Simulation summary

| compound | symmetry | case | method | remark | highest optical phonon frequency at Γ [cm-1] | measured |
|---|---|---|---|---|---|---|
| monoclinic TaNbP2 | Cm, No. 8 | - | PET-MAD-S 1.6 (machine-learned potential) | without LO-TO splitting | 456 | - |
| trigonal CdHgTe2 | P3m1, No. 156 | +1% equibiaxial strain in (0001) | PBEsol | without LO-TO splitting | 141 | - |
| antifluorite Mg2Sn | Fm-3m, No. 225 | - | PBEsol | without LO-TO splitting | 218 | highest zone-centre phonon = 221 cm⁻¹ (antifluorite, ceramic, 300 K, Raman spectroscopy) |
| AlN | - | - | AM05 | without LO-TO splitting | 718 | AlN (F-43m): highest zone-centre phonon = 646 cm⁻¹ (film, infrared spectroscopic ellipsometry) |
| CuAl4 | Ccce | - | PBEsol | without LO-TO splitting | 339 | - |
| hexagonal close-packed Ti | - | uniaxial strain ∥ [1-100]: +1.5% | GFN1-xTB (tight binding) | without LO-TO splitting | 306 | - |
| NaTl-type LiCd | - | - | WC | without LO-TO splitting | 359 | - |
| InGaSe2 | - | nanosheet, isotropic in-plane strain of +0.75% | PET-MAD-S 1.6+D3(BJ) (machine-learned potential) | without LO-TO splitting | 268 | - |